crystal & symmetry & system & method & remark & result & experiment \\
\hline
UCu2Si2 & I4/mmm & - & AM05+SOC & - & net magnetic moment 0.00 μB per atom & net moment = 0.35 μB/atom (at 2 K, by magnetisation measurements, on a single crystal) \\
Li$_{2}$CdSTe & #156 & ε$_{biax}$ = +4.5% in the (0001) plane, all other strains zero & DFT-LDA & - & mean electron effective mass 0.13 electron masses & - \\
Mg$_{4}$ZnHgAs$_{4}$ & #156 & - & HSE & - & computed band gap 0.63 eV & - \\
ZrTi$_{5}$Ga$_{2}$O$_{2}$ & #38 & same cell size and shape as Hf$_{5}$ZrGa$_{2}$O$_{2}$ & TM & - & density of states within about 0.2 eV of the Fermi level 0.695 states/eV per atom & - \\
SrCu$_{2}$GeO$_{4}$ & #154 & - & GGA-PBEsol & - & mean electron effective mass 0.49 electron masses & - \\
Ni$_{2}$Co$_{3}$RuSi$_{4}$ & #25 & - & RPA@r²SCAN & - & energy relative to the P2/m order -13.09 meV/atom & - \\
PTlF6 & R-3 & - & HSE & - & computed smallest direct gap 7.381 eV; hole mass (harmonic mean over directions) 3.669 m_e & - \\
LuHOSe & P21/m & - & HSE & - & computed smallest direct gap 3.800 eV & - \\
BaZrPbO$_{5}$ & #15 & (100) plane strained biaxially by -1% & MACE-MPA-0 (machine-learned potential) & - & energy relative to the unstrained cell 1.982 meV/atom; mean in-plane stress, positive in tension -1.859 GPa & - \\
Mn$_{3}$Al$_{2}$Sn & #65 & - & r²SCAN & - & density of states within about 0.2 eV of the Fermi level 0.605 states/eV per atom; spin polarisation near the Fermi level -35.76 %; largest spin moment on one atom 3.463 μB & - \\
Ag$_{7}$Zr$_{6}$F$_{31}$ & #148 & under uniaxial strain of -0.5% in the [11$\bar{2}$0] direction & HSE & - & mean electron effective mass 0.72 electron masses & - \\
TiVN2 & R-3m & -1.2% uniaxial strain along [11-20] & MS-PBEl & - & density of states within about 0.2 eV of the Fermi level 0.513 states/eV per atom; mean Fermi velocity 4.905 10⁵ m/s & - \\
SnVF$_{5}$ & #71 & FM ordering & GGA-PBEsol & - & bulk modulus 77 GPa & - \\
LuTl$_{3}$ & #221 & - & r²SCAN+rVV10 & doubtful & density of states within about 0.2 eV of the Fermi level 0.435 states/eV per atom & - \\
ordered SnSe$_{0.75}$Te$_{0.25}$ & #65 & (010) plane strained biaxially by +1.2% & r²SCAN & - & longest distance from Se to its first shell of neighbours 3.091 Å; strain normal to the (010) plane -0.130 % & - \\
NbSn$_{4}$S$_{8}$Se$_{2}$ & #156 & - & r²SCAN+rVV10 & - & computed band gap 0.00 eV & - \\
HfMoNb & I4mm & - & GGA-PBEsol & - & density of states within about 0.2 eV of the Fermi level 1.288 states/eV per atom; mean Fermi velocity 3.323 10⁵ m/s; energy relative to the P4/nmm structure -6.31 meV/atom & - \\
Cs$_{2}$FeBrF$_{6}$ & #139 & under uniaxial strain of +2.4% in the [110] direction & rMS-RPBEl & - & largest spin moment on one atom 2.762 μB & - \\
C$_{3}$H$_{6}$Se & #14 & - & r²SCAN+D4 & - & formation energy -0.10 eV per atom & - \\
Ti$_{2}$PtAl$_{3}$ & #166 & - & HSEsol+SOC & - & computed band gap 0.00 eV & - \\
CoNi$_{2}$Ga & #123 & (001) plane strained biaxially by -3% & TM & - & net magnetic moment 0.47 μB per atom & - \\
Cs2InCrI6 & Fm-3m & - & HSE & not the ground state & net magnetic moment 0.30 μB per atom & - \\
CaMg$_{5}$Se$_{6}$ & #12 & (100) plane strained biaxially by +1.6% & HSE & - & computed smallest direct gap 3.129 eV; hole mass (harmonic mean over directions) 0.388 m_e; energy relative to the unstrained cell 4.336 meV/atom; mean in-plane stress, positive in tension 2.004 GPa & - \\
Ti$_{4}$CN & #65 & same cell size and shape as Hf$_{4}$CN & LAK & - & density of states within about 0.2 eV of the Fermi level 0.650 states/eV per atom & - \\